Computed values

* Ta3WC4 (C2/m, no. 12), (001) biaxial strain, ε = -1.5%: DFT-PBE volume 10.8 Å³ per atom
* ordered Mg0.125Zn0.875O (P3m1, no. 156): SevenNet-0 (machine-learned potential) volume 12.4 Å³ per atom
* C49 zirconium disilicide, (001) biaxial strain, ε = +0.5%: DFT-PBEsol volume 16.4 Å³ per atom; vs lab value: unstrained ZrSi2 (Cmcm): volume 16.71 Å³/atom (diffraction)
* Heusler VMn2Al (Fm-3m): DFT-PBEsol (remark: doubtful) density of states within about 0.2 eV of the Fermi level 0.720 states/eV per atom, mean Fermi velocity 2.239 10⁵ m/s, spin polarisation near the Fermi level -90.74 %, shear modulus (Hill average) 109.1 GPa, Young's modulus (Hill average) 278.4 GPa, elastic constant C11 318.0 GPa
* ZrNCl (zirconium chloronitride), 2D sheet: DFT (r2SCAN) ionization energy 6.72 eV
* MoSeTe (R3m), -1.2% biaxial strain in the (0001) plane: PBE+D3(BJ) lowest optical phonon at the zone centre (negative if imaginary) 139.0 cm⁻¹
* Li2BeSiO4 (lithium beryllium silicate) (Pc, no. 7): optB88-vdW volume 9.0 Å³ per atom; vs lab value: volume 8.88 Å³/atom (diffraction)
* LaBiSc2O6 (P3m1, no. 156), using the LaYSc2O6 cell parameters: DFT-PBE mean distance to the nearest neighbour 2.191 Å, mean distance from the Bi site to its 7 nearest neighbours 2.449 Å
* ordered AlSb0.75As0.25 (P-43m, no. 215): DFT-PBEsol calculated band gap 0.73 eV
* Li7VAs4 (C2/c, no. 15), [100]–[010] shear strain: +2.4%: DFT-PBEsol energy relative to the unstrained cell 0.855 meV/atom, shear stress 0.646 GPa
* KBiTe2 (R-3m), on the lattice of TlBiTe2: SevenNet-0 (machine-learned potential) elastic constant C44 16.16 GPa, Poisson's ratio (Hill average) 0.323, longitudinal speed of sound in a polycrystal 2.772 km/s, transverse speed of sound in a polycrystal 1.419 km/s, elastic Debye temperature 142.8 K
* Li2CaSnO4 (P-3m1, no. 164): PBE+D3(BJ) volume 12.9 Å³ per atom